wolframite-type gallium orthotantalate
functional: SCAN+rVV10
computed widest gap near the Fermi level: 3.994 eV
computed gap between filled and empty levels: 3.994 eV
experiment: band gap 4.61 eV (powder, diffuse reflectance)

alpha-quartz silicon(IV) oxide, point defect Bi_Si, site fraction 1/9
functional: DFT (PBEsol)
computed widest gap near the Fermi level: 4.256 eV
computed gap between filled and empty levels: 0.416 eV
experiment: undoped SiO2 (α-quartz, P3121): band gap 8.9 eV

trigonal potassium lead iridium hydride (KPbIrH₆) in P3m1
functional: RS-DDH
computed widest gap near the Fermi level: 3.164 eV
computed gap between filled and empty levels: 3.164 eV

tetragonal zircon bismuth vanadium tetraoxide, point defect Hf_V, dopant: Hf, 12.5%
functional: hybrid DFT (HSE06)
computed widest gap near the Fermi level: 3.545 eV
computed gap between filled and empty levels: 0.000 eV

MgZn7S4Se4 in Cm, Te substituting for S (site 2 of 4), 1 in 8
functional: GAM
computed widest gap near the Fermi level: 1.929 eV
computed gap between filled and empty levels: 1.929 eV

hexagonal perovskite Ba₅O₁₅Ta₄, point defect Br_O (site 3 of 3), site fraction 1/15
functional: DFT (PBEsol)
computed widest gap near the Fermi level: 2.746 eV
computed gap between filled and empty levels: 0.000 eV
experiment: undoped Ba5O15Ta4 (P-3m1): band gap 3.98 eV (powder, UV-vis diffuse reflectance)

monoclinic Ge₆Mg₅O₁₈Pb in C2/c, distant pair
functional: hybrid DFT (HSE06)
computed widest gap near the Fermi level: 3.224 eV
computed gap between filled and empty levels: 3.224 eV
interaction energy of the pair (negative for attraction): -0.500 eV

monoclinic O₈SiTi₃ in Pm
functional: hybrid DFT (HSE06)
computed widest gap near the Fermi level: 4.297 eV
computed gap between filled and empty levels: 4.297 eV

orthorhombic potassium thorium copper sulfide (KThCuS₃) in Cmcm
functional: DSH
computed widest gap near the Fermi level: 3.798 eV
computed gap between filled and empty levels: 3.798 eV
experiment: band gap 2.95 eV (optical measurement)

orthorhombic lanthanum yttriate in Pnma
functional: PBEsol0
computed widest gap near the Fermi level: 7.037 eV
computed gap between filled and empty levels: 7.037 eV

stannite Cu2ZnGeS4 in I-42m, P substituting for Cu, 1 in 10
functional: GW (G0W0@HSE06)
computed widest gap near the Fermi level: 1.731 eV
computed gap between filled and empty levels: 1.731 eV
experiment: undoped Cu2ZnGeS4 (stannite, I-42m): band gap 2.25 eV (300 K, direct)

orthorhombic Mo₂S₃Se in Pmc2₁
functional: rVV10
computed widest gap near the Fermi level: 0.777 eV
computed gap between filled and empty levels: 0.777 eV
experiment: Mo2S3Se (alloy, P63/mmc): optical gap 1.79 eV (1 layer, photoluminescence)